DFT results

(1 1 0) cubic zinc monoselenide surface, 18.3 Å slab / GGA-PBE / E_vac − E_CBM 4.19 eV [observed: electron affinity 4.12 eV ((110) face, photoemission ionisation energy minus band gap)]
(10-10) wurtzite mercury(II) telluride surface, 8.0 Å slab / GGA-PBEsol / γ_surf 0.15 J/m^2
(0001) D019 NbCo3 surface, 8.3 Å slab / rSCAN (remark: doubtful: it includes the strain energy of another functional's geometry) / γ_surf 2.93 J/m^2
Si6SnGe5 in P31m / SevenNet-l3i5 (machine-learned potential) / cell volume per atom 22.8 Å³/atom
CoAlO3 in R-3, (0001) surface, 12.9 Å film / GGA-PBEsol / E_vac − E_VBM 5.86 eV
FePd in R-3m, (11-20) surface, 8.1 Å film / GGA-PBEsol / net magnetic moment μ 1.68 Bohr magnetons per atom
SiMoN2H4 in Amm2, sheet, 1 layer / DFT-LDA / cleaving energy 0.25 J/m^2
(0001) GaInO3 surface in R-3, 14.1 Å slab / GGA-PBEsol / E_vac − E_VBM 6.21 eV
eskolaite (chromium sesquioxide), Cr-site Sn, on 1 of 16 sublattice sites / r²SCAN (remark: doubtful: the moment doesn't fit the electron count, so bands are partly filled on this k-mesh) / total magnetization of the cell 3.552 μB / max. atomic spin moment m_s 2.912 μB
ordered In0.25Ga0.25Al0.5As0.5Sb0.5 in Pm, +1.2% biaxial strain in the (001) plane, indexed on the ordered cell / GGA-PBE / cell parameter a 7.438 Å / lattice parameter b 4.358 Å / unit-cell parameter c 7.550 Å
Cs2ZrPAs in Immm / SevenNet-l3i5 (machine-learned potential) (remark: doubtful: it relaxed to a cell whose proportions differ from the given one's by over 8%) / E_form -0.37 eV/atom
(1 1 0) IrCo2Ni surface in Pmmm, 6.3 Å slab / r²SCAN (remark: not the ground state) / vacuum work function 5.08 eV
ordered Hf0.5Zr0.25Ti0.25O2 in I-4 / GGA-PBEsol / hole effective mass m_h* harmonically averaged over directions 1.555 m_0
Sr2Y2CP2 in P-6m2 / GGA-PBEsol / cell parameter a 4.132 Å / unit-cell parameter c 12.41 Å
CdCl2 (cadmium dichloride) in R-3m, isolated sheet, thickness of 2 layers / PBE+D3 / E_vac − E_CBM 4.28 eV
GeSiO4 in C2221, (110) surface, 15.2 Å film / PBE0@PBE / theoretical energy band gap 6.59 eV